First-principles data

Crystal; Space group; System; Functional; Remark; Result; experiment
SnSi7; P3m1; +1% biaxial strain in the (0001) plane; GFN1-xTB (tight binding); -; "energy relative to the unstrained cell 2.002 meV/atom; mean in-plane stress, positive in tension 1.484 GPa"; -
ordered Mg₀.₇₅Zn₀.₂₅O; Cmmm; -; PBEsol; without LO-TO splitting; highest zone-center phonon frequency 557 cm⁻¹; -
delta-GaSe; -; -; PBE+D3(BJ); -; bulk modulus 32 GPa; GaSe (P-6m2): bulk modulus 28.6 GPa (the Reuss average, which is a lower bound, from measured elastic constants)
Sc2Mn2N3Cl3; P-6m2; -; PBE; -; "density 3.572 g/cm³; mean distance to the nearest neighbour 2.200 Å; lattice constant a 3.577 Å; lattice constant c 14.61 Å; mean distance from the Sc site to its 3 nearest neighbours 2.183 Å"; -
LaCeH6; R-3m; -; MACE-MPA-0 (machine-learned potential); -; elastic constant C44 38.88 GPa; -
ordered W₀.₅Mo₀.₅O₂; Cm; under an applied pressure of 1.5 GPa; PBE+D3(BJ); -; "longest distance from Mo to its first shell of neighbours 2.057 Å; change in volume -2.422 %"; -
PbSrHf₂O₆; P6̄m2; fixed PbSrPt₂O₆ cell; r2SCAN; -; "mean distance to the nearest neighbour 2.197 Å; mean distance from the Hf site to its 6 nearest neighbours 2.066 Å"; -
PdSeO4; C2/c; -; PBE; -; volume 17.0 Å³ per atom; -
LiHS; Pmc2₁; -3% strain along the [010] axis, no transverse cell relaxation; PBE; -; computed smallest direct gap 3.526 eV; -
Be2Cd2Se3Te; Pmm2; -; PBE; -; mean electron effective mass 0.13 electron masses; -
AlAs; -; (001) biaxial strain, ε∥ = +1%, ε⊥ = 0; GW (G0W0@PBE); -; computed smallest direct gap 2.270 eV; unstrained AlAs (zincblende, F-43m): smallest direct gap 3.03 eV (300 K, excitonic gap, high impurity content, photoluminescence)
cinnabar HgTe; -; biaxial ε∥ = -2%, (0001) plane; PBE; -; lowest optical phonon at the zone centre (negative if imaginary) 16.04 cm⁻¹; -